(001) monoclinic ordered Zr₀.₅Ti₀.₅O₂ surface in P2/c, film 5.2 angstroms in thickness; vdW-DF-C09 (remark: doubtful: it includes the strain energy of another functional's geometry); surface energy σ 1.34 J m-2
Heusler AlRu₂Ti, neutral Ru-site vacancy, 32-atom supercell, elemental reference states; r²SCAN; formation energy 2.49 eV
(100) B31 nickel monosilicide surface, film 12.7 angstroms in thickness; MACE-MPA-0 (machine-learned potential); surface energy σ 2.04 J m-2
(112̄0) rhombohedral SnPb₄Se₄Te surface in R3m, film 6.5 angstroms in thickness; GGA-PBEsol; calculated energy gap 0.41 eV; vs measured: bulk SnPb4Se4Te (alloy, Fm-3m): band gap = 0.14 eV (300 K, handbook value)
rhombohedral KBiO₃ (potassium bismuthate) in R3̄c, (112̄0)-oriented surface, film 6.0 angstroms in thickness; GGA-PBE; CBM depth below vacuum 5.51 eV
In2SeS in C2/m, sheet, 2 layers; PBE+D3(BJ); calculated energy gap 1.64 eV
InAlO3 in P63/mmc, (10-10) surface, 11.3 Å film; PBE0@PBE; calculated energy gap 3.65 eV
rhombohedral ordered AgTa₀.₅Nb₀.₅O₃ in R3; r²SCAN; C44 32.20 GPa; highest Γ-point phonon frequency of the simulation cell 907.6 cm⁻¹; isotropic Poisson ratio (VRH) 0.376; isotropic aggregate VP 5.265 km s⁻¹; vt (polycrystal) 2.350 km s⁻¹; elastic Debye temperature θD 343.1 K